Fr₂CdTe₂ (No. 72), lattice fixed to that of Fr₂ZnTe₂
functional: HSE06
calculated minimum direct band gap: 2.605 eV

Na4Be4AsP3 (I4mm), at 9 GPa
functional: GW (G0W0@r2SCAN)
calculated minimum direct band gap: 2.622 eV

In₃AlAs₄ (No. 25)
functional: HSE06
calculated minimum direct band gap: 0.918 eV

Cs₂MgBrClI₂ (No. 71)
functional: LDA
calculated minimum direct band gap: 3.293 eV

Ga₃Al₂Sb₅ (No. 160)
functional: PBEsol
calculated minimum direct band gap: 0.259 eV
measured: Al0.4Ga0.6Sb (alloy, F-43m): band gap 1.16 eV (300 K, cast ingot, p-type 8.6e17 to 2.8e18 cm-3, optical)

Ta3N5 (Cmcm), +2.25% biaxial strain in the (010) plane
functional: HSE06
calculated minimum direct band gap: 2.373 eV

AlSeCl7 (P1)
functional: r2SCAN+D3(BJ)
calculated minimum direct band gap: 3.175 eV

BaZrAs2O8 (P-3)
functional: B3LYP
calculated minimum direct band gap: 6.252 eV

Hg₂Zn₃SSe₄ (No. 160)
functional: HISS
calculated minimum direct band gap: 1.284 eV

Sr₂SnO₄ (No. 64), at a pressure of 2.5 GPa
functional: HSE06
calculated minimum direct band gap: 4.992 eV
measured: Sr2SnO4 (Cmce) at ambient pressure: optical gap 4.6 eV (roughly, at an unstated temperature, by optical absorption)

LiLa2AuO2Te2 (P-4m2)
functional: HISS
calculated minimum direct band gap: 2.532 eV
reciprocal of the direction-averaged inverse hole effective mass: 0.426 m_e
G_Hill: 32.76 GPa
Hill Young's modulus EH: 84.47 GPa
C11: 133.3 GPa
C12: 45.55 GPa

dolomite-type CdMgC₂O₆
functional: HSE06
calculated minimum direct band gap: 6.432 eV

Hg2Mn2S3Te (Pm)
functional: HSE06
calculated minimum direct band gap: 0.731 eV
maximum site-projected spin moment: 4.446 μ_B

K₂LiScI₂Br₄ (No. 87)
functional: DD-r2SCANH
calculated minimum direct band gap: 5.450 eV

tetragonal BaO2 (I4/mmm), -2% uniaxial strain along [100]
functional: PBEsol
calculated minimum direct band gap: 2.079 eV

Li₂InGaSe₄ (No. 82), at a pressure of 1.5 GPa
functional: r2SCAN+D4
calculated minimum direct band gap: 2.488 eV

Mg₂AgInSe₄ (No. 121), at a pressure of 2 GPa
functional: r2SCAN+D4
calculated minimum direct band gap: 1.806 eV

BVO4 (I41/amd), on the lattice of BTaO4
functional: DSH
calculated minimum direct band gap: 2.213 eV

Ag₂ZnSiO₄ (No. 7), -1% [001] uniaxial strain
functional: HSE06
calculated minimum direct band gap: 2.291 eV
E_strained − E_unstrained: 0.288 meV/atom
uniaxial stress (tension positive): -0.695 GPa

SrNbSbO₆ (No. 8)
functional: DD-r2SCANH
calculated minimum direct band gap: 5.946 eV

ScAsS3Se (P1), on the lattice of GaAsS3Se
functional: HSE06
calculated minimum direct band gap: 2.326 eV

BeCd₂ZnS₄ (No. 160), +2.4% [112̄0] uniaxial strain, lateral dimensions fixed
functional: MGGAC
calculated minimum direct band gap: 2.519 eV

InGa₃N₄ (No. 160), shear strain of +1.5% between the [11̄00] and [112̄0] directions
functional: r2SCAN+D4
calculated minimum direct band gap: 0.933 eV
measured: InGa3N4 (alloy, P63mc): band gap 2.55 eV (film, 105 nm, 295 K, optical transmission)

MgHg₂Zn₂Te₅ (No. 44)
functional: PBEsol+D3(BJ)+U
calculated minimum direct band gap: 0.510 eV

InSiTe₃ (No. 162), (0001) plane strained biaxially by +2.4%, remaining dimensions unchanged
functional: TASK
calculated minimum direct band gap: 1.376 eV

Sr2LaTaO6 (C2/m)
functional: HSE06
calculated minimum direct band gap: 5.455 eV
reciprocal of the direction-averaged inverse hole effective mass: 2.937 m_e

LaScIn₂O₆ (No. 148)
functional: HSE06
calculated minimum direct band gap: 4.545 eV
G_Hill: 59.47 GPa
Hill Young's modulus EH: 154.8 GPa
C11: 245.6 GPa
C12: 100.7 GPa
C13: 72.99 GPa

Zn₂GaAl₃O₈ (No. 166), +1.2% equibiaxial strain in (0001)
functional: BLYP+U
calculated minimum direct band gap: 3.992 eV

HfPt3S8 (P-3m1), +3% biaxial strain in the (0001) plane, other dimensions held
functional: HSE06+D3(BJ)
calculated minimum direct band gap: 1.597 eV
E_strained − E_unstrained: 27.11 meV/atom
average in-plane normal stress (+ tensile, − compressive): 7.535 GPa

MgIn2SnAs4 (I-42m)
functional: SCAN
calculated minimum direct band gap: 0.426 eV

MgHgTe₂ (No. 31), at a pressure of 2 GPa
functional: r2SCAN
calculated minimum direct band gap: 1.126 eV

BaCdO₂ (No. 166)
functional: HSE06
calculated minimum direct band gap: 3.604 eV
reciprocal of the direction-averaged inverse hole effective mass: 0.879 m_e